First-principles data

With r2SCAN, we obtain for PdSc3O6 (space group R-3) a calculated Eg^dir of 1.27 eV.

Calculations on MnTiGeO6 (space group P42nm) with HSE06 yield a calculated Eg^dir of 2.26 eV.

Experiment gives Cu2AlCrO4 (alloy, R-3m) a smallest direct gap of 3.17 eV (film, transmittance). Calculations on Cu2AlCrO4 (space group P-3m1) with HSE06 yield a calculated Eg^dir of 3.62 eV.

With HSE06, we obtain for SrCaZr2O6 (space group Cmmm) a calculated Eg^dir of 4.96 eV and a calculated band gap including spin-orbit coupling of 4.79 eV.